Simulation summary

Formula, Space group, Case, observed, Functional, Remark, Result
orthorhombic ordered Ta0.5Nb0.5N, No. 36, -, -, PBEsol+DMFT, -, max. long-lived d moment (PM state) 0.000 μB; largest instantaneous d-shell magnetic moment 1.564 μB; quasiparticle mass renormalisation 1.042
orthorhombic AgTeTl, No. 63, -, "AgTeTl (Pnma): formation enthalpy -64 kJ/mol (at 298 K, by electromotive force measurements)", PBEsol, -, formation energy from the elements -0.16 eV/atom
orthorhombic Cd2MgS5Zn2, No. 44, -, -, HSE06, -, V/N 22.6 Å3/atom
ZnIn4P4S, R3m, -, -, HSE06, -, V/N 24.7 Å3/atom
WAu, Cmme, on the lattice of NbAu, -, PBEsol, without LO-TO splitting, top zone-centre optical mode 162 cm-1
monoclinic Al3Cd3O2SSb3, No. 8, -, -, r2SCAN, -, a 7.179 Å; length of lattice vector b 12.46 Å; unit-cell parameter c 6.840 Å; theoretical density 4.897 g/cm^3; average nearest-neighbor distance ⟨dNN⟩ 2.212 Å; lattice parameter β (conventional cell) 110.1 °
tetragonal AgGa2Hf3, No. 123, -, -, r2SCAN+D3(BJ), -, V/N 18.1 Å3/atom
HfSi5C6, R3, +3% biaxial strain in the (0001) plane, -, CHGNet 0.3.0 (machine-learned potential), -, V/N 11.4 Å3/atom
InGa4AsSb4, R3m, -, -, PBEsol, -, electronic density of states near the Fermi level (within about 0.2 eV) 0.045 states/eV per atom; isotropic shear modulus μ (Hill approximation) 28.18 GPa; VRH Young's modulus 71.46 GPa; elastic modulus C11 91.16 GPa; elastic modulus C12 32.93 GPa; elastic modulus C13 27.42 GPa
tetragonal GaKSe2, No. 122, -, -, PET-OMAD-S (machine-learned potential), -, V/N 28.3 Å3/atom
VSTe, P3m1, -, -, r2SCAN+D3(BJ), -, net spin moment 0.47 μB/atom
orthorhombic HfPd, No. 63, -, -, r2SCAN, -, λ 0.454; electron mean free path at 300 K 5.699 nm
rhombohedral Cu2SeTe2, No. 166, -, -, r2SCAN, without LO-TO splitting, top zone-centre optical mode 147 cm-1
cubic Cl6Cs2RbRh, No. 225, -, -, revTPSS, doubtful: it includes the strain energy of another functional's geometry, formation energy from the elements -1.50 eV/atom
trigonal Br2ClRb3, No. 164, -, -, PBEsol+SOC, -, elastic-constant Debye temperature TD 147.9 K
zinc-blende HgTe, -, "(110) biaxial strain, ε = +1%", unstrained HgTe (F-43m): volume 34.01 Å³/atom (diffraction), PBEsol+SOC, -, V/N 34.8 Å3/atom
monoclinic O4Sr, No. 10, -, -, r2SCAN+D3(BJ), -, electronic density of states near the Fermi level (within about 0.2 eV) 1.217 states/eV per atom
rhombohedral Cu3In4, No. 166, -, -, PBEsol, -, lowest zone-center optical phonon frequency (negative if imaginary) 43.05 cm-1
orthorhombic Al2As3In, No. 44, "(001) biaxial strain, ε = -3.6%", -, r2SCAN, -, a 3.959 Å; length of lattice vector b 11.88 Å; unit-cell parameter c 6.021 Å; theoretical density 4.615 g/cm^3; average nearest-neighbor distance ⟨dNN⟩ 2.452 Å; distance from arsenic to the closest atom in its first coordination shell 2.418 Å
rhombohedral AlAsInP, No. 160, "(0001) biaxial strain, ε = -1%", -, N12, -, calculated band gap 1.41 eV
cubic Ti2WZn, No. 225, -, -, r2SCAN+SOC, -, formation energy from the elements -0.08 eV/atom
rhombohedral S3Se2TeTi3, No. 146, P = 0.5 GPa, -, r2SCAN+D3(BJ), -, V/N 21.2 Å3/atom
SrIrGe2, R-3m, -, -, PBEsol, -, electronic density of states near the Fermi level (within about 0.2 eV) 0.590 states/eV per atom; mean carrier speed at the Fermi energy 4.142 10⁵ m/s; isotropic shear modulus μ (Hill approximation) 33.55 GPa; VRH Young's modulus 88.98 GPa; elastic modulus C11 178.3 GPa; elastic modulus C12 92.37 GPa
Ag2CdSiS2Se2, Fmm2, -, -, PET-OMAD-S (machine-learned potential), without LO-TO splitting, top zone-centre optical mode 460 cm-1